Calculated properties

formula & symmetry & system & method & remark & result & measured \\
\hline
TaNb$_3$As$_2$Bi$_2$ & Pmm2 & - & SevenNet-l3i5 (machine-learned potential) & doubtful: it relaxed to a cell whose proportions differ from the given one's by over 8% & softest optical mode frequency at q = 0 (negative if unstable) 29.50 cm-1 & - \\
WV$_3$ & Fm$\bar{3}$m & - & DFT (r2SCAN) & without LO-TO splitting & ω$_{max}$(Γ) 286 cm-1 & - \\
silicon-XII & - & - & DFT (r2SCAN) & - & volume per atom 18.1 A^3/atom & Si (Fd-3m): volume = 20.02 Å³/atom (diffraction) \\
NiPtGeSi & P4mm & +1.5% (010) biaxial strain & PET-OMat-S (machine-learned potential) & - & strain-induced change in total energy 3.013 meV per atom; avg. in-plane stress (+ = tension) 2.172 GPa & - \\